First-principles data

When orthorhombic ordered Ba0.5Sr0.5Hf0.5Ti0.5O3 in Pmm2, orthorhombic is calculated with DFT (PBE) (remark: without LO-TO splitting), the highest optical phonon frequency at Γ is 762 cm^-1. When tetragonal Ti2TaHfO8 in P-4m2, tetragonal is calculated with SevenNet-l3i5 (machine-learned potential) (remark: without LO-TO splitting), the highest optical phonon frequency at Γ is 664 cm^-1. When monoclinic NiPdRu2Si4 in Pm, monoclinic is calculated with MACE-MPA-0 (machine-learned potential) (remark: without LO-TO splitting), the highest optical phonon frequency at Γ is 376 cm^-1. We ran DFT (PBEsol) on tetragonal ordered Si0.5Ge0.5 in I-4m2, tetragonal (biaxial ε∥ = -2.4%, (001) plane) (remark: without LO-TO splitting) and found that its highest optical phonon frequency at Γ is 487 cm^-1. In experiments on Si0.5Ge0.5 (diamond-type random alloy, Fd-3m), the highest zone-centre phonon is 490 cm⁻¹ (film, 300 K, Raman scattering). When tetragonal ordered Cd0.5Zn0.5O in P-4m2, tetragonal (applied [110]–[001] shear of +3%) is calculated with DFT (LDA) (remark: without LO-TO splitting), the highest optical phonon frequency at Γ is 517 cm^-1. We ran PBE+D3(BJ) on tetradymite-type Sb2SeTe2 (applied [11-20]–[0001] shear of +0.75%) (remark: without LO-TO splitting) and found that its highest optical phonon frequency at Γ is 180 cm^-1. In experiments on unstrained Sb2SeTe2 (rhombohedral tetradymite-type, R-3m), the highest zone-centre phonon is 168 cm⁻¹ (300 K, polarised micro-Raman). When B2 AlNi in Pm-3m (+4.5% biaxial strain in the (111) plane) is calculated with PET-MAD-S 1.6 (machine-learned potential) (remark: without LO-TO splitting), the highest optical phonon frequency at Γ is 314 cm^-1. When hcp cadmium metal is calculated with SevenNet-0 (machine-learned potential) (remark: without LO-TO splitting), the highest optical phonon frequency at Γ is 84 cm^-1. When tetragonal CSi5 in I-4m2, tetragonal is calculated with PET-OMat-S (machine-learned potential) (remark: without LO-TO splitting), the highest optical phonon frequency at Γ is 593 cm^-1. When WSTe in R3m (+1% biaxial strain in the (0001) plane, other dimensions held) is calculated with optB88-vdW (remark: without LO-TO splitting), the highest optical phonon frequency at Γ is 376 cm^-1. We ran DFT (LDA) on a sheet of In2SeS (remark: without LO-TO splitting) and found that its highest optical phonon frequency at Γ is 282 cm^-1. We ran Stillinger-Weber (force field) on tetragonal Zn2HgSeTe2 in I-4m2, tetragonal (remark: without LO-TO splitting) and found that its highest optical phonon frequency at Γ is 304 cm^-1. We ran MEAM (force field) on hcp iridium in P63/mmc, hexagonal (biaxial ε∥ = +2%, (0001) plane) (remark: without LO-TO splitting) and found that its highest optical phonon frequency at Γ is 273 cm^-1. When tetragonal ordered SnZr0.5Ti0.5O3 in P4/mmm, tetragonal (in the Pb2ZrTiO6 lattice) is calculated with DFT (PBEsol) (remark: without LO-TO splitting), the highest optical phonon frequency at Γ is 742 cm^-1. We ran MACE-MPA-0 (machine-learned potential) on hexagonal tantalum diboride in P63/mmc, hexagonal (remark: without LO-TO splitting) and found that its highest optical phonon frequency at Γ is 805 cm^-1. When tetragonal Hg2BaP2 in I4/mmm, tetragonal is calculated with PET-MAD-S 1.6 (machine-learned potential) (remark: without LO-TO splitting), the highest optical phonon frequency at Γ is 473 cm^-1. When rhombohedral Al2NP in R3m, rhombohedral (biaxial ε∥ = -1.5%, (0001) plane) is calculated with DFT (PBE) (remark: without LO-TO splitting), the highest optical phonon frequency at Γ is 629 cm^-1. We ran SevenNet-l3i5 (machine-learned potential) on trigonal SnCe2O6 in P-3m1, trigonal (remark: without LO-TO splitting) and found that its highest optical phonon frequency at Γ is 493 cm^-1. We ran DFT (r2SCAN) on CaGa2 in P63/mmc (remark: without LO-TO splitting) and found that its highest optical phonon frequency at Γ is 240 cm^-1. We ran PET-MAD-S 1.6 (machine-learned potential) on hexagonal AlW6SiC4 in P-6m2, hexagonal (remark: without LO-TO splitting) and found that its highest optical phonon frequency at Γ is 672 cm^-1. When trigonal ordered Ge0.75Si0.25 in P3m1, trigonal is calculated with AM05 (remark: without LO-TO splitting), the highest optical phonon frequency at Γ is 393 cm^-1. When tetragonal ZnSnO2 in P4/nmm, tetragonal is calculated with rev-vdW-DF2 (remark: without LO-TO splitting), the highest optical phonon frequency at Γ is 525 cm^-1. When chalcopyrite-type zinc tin antimonide (pressure: 4 GPa) is calculated with DFT (r2SCAN) (remark: without LO-TO splitting), the highest optical phonon frequency at Γ is 226 cm^-1. We ran DFT (PBEsol) on orthorhombic Bi2Y in Cmce, orthorhombic (remark: without LO-TO splitting) and found that its highest optical phonon frequency at Γ is 138 cm^-1.